Calculated properties

Hf2CN (R-3m) / optB86b-vdW / V/N: 12 Å3/atom
NaV2O4 (Pmmn) / r2SCAN+U / V/N: 12 Å3/atom; vs experiment: NaV2O4 (C2/c): volume 11.58 Å³/atom (293 K, diffraction)